{"formula": "Ba2RuAlO6", "sg": "Fm-3m", "xc": "HSE", "remark": "not the ground state", "a [Å]": 7.866, "volumetric mass density [g/cm³]": 6.806, "mean nearest-neighbour distance [Å]": 2.129, "avg. distance from Ba to its 12 NNs [Å]": 2.781}
{"formula": "S12W2Y5", "sg": "C2/m, no. 12", "xc": "r²SCAN", "average volume per atom [Å3/atom]": 22.7}
{"formula": "zeta′-Au5Sn", "case": "Mo-on-Sn substitution, 1/4 substitution", "xc": "r²SCAN", "substitution energy [eV]": 1.74}
{"formula": "Ag3Se4Sn", "sg": "I-42m, no. 121", "case": "Cd-on-Ag substitution (site 2 of 2), 1/12 substitution", "xc": "r2SCAN+SOC", "DOS near EF (about ±0.4 eV) [states/eV per atom]": 0.471}
{"formula": "GePPd2Sr", "sg": "I4mm, no. 107", "case": "Li-on-Pd substitution, 1/10 substitution", "xc": "rev-vdW-DF2", "remark": "doubtful: it includes the strain energy of another functional's geometry", "substitution energy [eV]": -0.10}
{"formula": "Ta6Ag3Au", "sg": "Amm2", "xc": "SevenNet-l3i5 (machine-learned potential)", "average volume per atom [Å3/atom]": 18.3}
{"formula": "Pb2SeTe (1 0 1) surface", "sg": "I41/amd, no. 141", "case": "11.2 Å thick", "expt.": "bulk PbSe0.5Te0.5 (alloy, Fm-3m): band gap = 0.3 eV (300 K, optical gap)", "xc": "HSE", "theoretical minimum direct band gap [eV]": 1.271}
{"formula": "C2SbSc4Te", "sg": "P-6m2, no. 187", "case": "neutral Sb on the Sc site (site 2 of 2), 32-atom host supercell", "xc": "MS-PBEl", "DOS near EF (about ±0.4 eV) [states/eV per atom]": 0.338}
{"formula": "CdClO2Sb", "sg": "P21/m, no. 11", "xc": "HSE", "theoretical Eg [eV]": 3.42}
{"formula": "AsCoNb4", "sg": "P4/mcc, no. 124", "xc": "HSE", "theoretical Eg [eV]": 0.00}
{"formula": "In4N5Sc", "sg": "Cm, no. 8", "case": "neutral interstitial N, 30-atom host supercell", "xc": "r²SCAN", "total spin magnetic moment of the cell [Bohr magnetons]": 1, "highest spin moment of any atom [Bohr magnetons]": 0.308}
{"formula": "FePdPtV", "sg": "I-4m2, no. 119", "xc": "BEEF-vdW", "remark": "doubtful", "DOS near EF (about ±0.4 eV) [states/eV per atom]": 0.943, "spin polarization around the Fermi energy [%]": -62.55, "highest spin moment of any atom [Bohr magnetons]": 2.672}
{"formula": "Ba3Fe2O9Pb", "sg": "P-3m1, no. 164", "case": "neutral Pb on the Fe site, 30-atom supercell, referenced to the pure elements", "xc": "r²SCAN", "ΔEf [eV]": 1.94}
{"formula": "As4CaMg5 (11-20) surface", "sg": "P-3m1, no. 164", "case": "6.4 Å thick", "xc": "r2SCAN+D4", "electron affinity [eV]": 3.59}
{"formula": "IrO4Ta (1 0 0) surface", "sg": "C2/m, no. 12", "case": "17.8 Å thick", "xc": "MS0", "electron affinity [eV]": 5.35}
{"formula": "MgPd6Zn5 (0 1 0) surface", "sg": "Cmmm, no. 65", "case": "6.1 Å thick", "xc": "HSE", "remark": "doubtful: it includes the strain energy of another functional's geometry", "γ_surf [J m-2]": 1.34}
{"formula": "As4Ni2Sr2TaTi", "sg": "C222, no. 21", "xc": "SCAN+rVV10", "average volume per atom [Å3/atom]": 20.1}
{"formula": "Ta3Cr5N4", "sg": "P4mm", "case": "neutral N vacancy (site 1 of 4), 48-atom cell", "xc": "r²SCAN", "remark": "doubtful", "average outward displacement of the defect's nearest neighbors [Å]": -0.028, "largest displacement of a host atom [Å]": 0.098}
{"formula": "Ir12Sc3V", "sg": "Im-3m, no. 229", "xc": "PET-OMat-S (machine-learned potential)", "E_f [eV per atom]": -0.58}
{"formula": "Ag3Ba2In6", "sg": "P-62m, no. 189", "xc": "WC", "theoretical Eg [eV]": 0.00}
{"formula": "C8Nb10ScTa5", "sg": "Cm, no. 8", "case": "widely separated impurity pair", "xc": "HSE", "DOS near EF (about ±0.4 eV) [states/eV per atom]": 0.301}
{"formula": "AgBa2Sr", "sg": "R3m, no. 160", "xc": "HSE", "remark": "doubtful: it includes the strain energy of another functional's geometry", "E_f [eV per atom]": -0.06}
{"formula": "Cd2ZnS2Se", "sg": "R3", "xc": "r²SCAN", "a [Å]": 7.074, "c [Å]": 20.23}
{"formula": "cubic CTi2", "case": "neutral vacancy on the C sublattice, 24-atom host supercell", "xc": "r²SCAN", "DOS near EF (about ±0.4 eV) [states/eV per atom]": 0.681}
{"formula": "BaNi3P2", "sg": "C2/m, no. 12", "xc": "r2SCAN+rVV10", "average volume per atom [Å3/atom]": 16.2}
{"formula": "Cl2LiRb", "sg": "P4/nmm, no. 129", "case": "neutral interstitial Cl, 32-atom host supercell", "xc": "r²SCAN", "total spin magnetic moment of the cell [Bohr magnetons]": 1, "highest spin moment of any atom [Bohr magnetons]": 0.511}
{"formula": "Ag2CuIn4", "sg": "C2/m", "case": "(110) surface, 4.1 Å film", "xc": "BEEF-vdW", "work function Φ [eV]": 4.19}
{"formula": "Co3Ti", "sg": "P63/mmc, no. 194", "xc": "r²SCAN", "remark": "doubtful", "DOS near EF (about ±0.4 eV) [states/eV per atom]": 0.815, "spin polarization around the Fermi energy [%]": -83.00, "highest spin moment of any atom [Bohr magnetons]": 1.357}
{"formula": "CuLa4Mg (1 0 1) surface", "sg": "P4/mmm, no. 123", "case": "10.6 Å thick", "xc": "GGA-PBEsol", "DOS near EF (about ±0.2 eV) [states/eV per atom]": 1.231}
{"formula": "cotunnite-type F2Mn (0 0 1) surface", "sg": "Pnma, no. 62", "case": "6.9 Å thick", "xc": "GGA-PBEsol", "remark": "not the ground state; doubtful: the cells may differ in a second way, such as a distortion that only some of them made, so their differences needn't come from the stated change", "γ_surf [J m-2]": 0.13}
{"formula": "TiNiSb", "sg": "F-43m", "xc": "HSE", "remark": "doubtful: it includes the strain energy of another functional's geometry", "E_f [eV per atom]": -0.59}
{"formula": "CuP2Pd7 (1 0 0) surface", "sg": "I4/mmm, no. 139", "case": "3.9 Å thick", "xc": "GGA-PBEsol", "γ_surf [J m-2]": 1.44}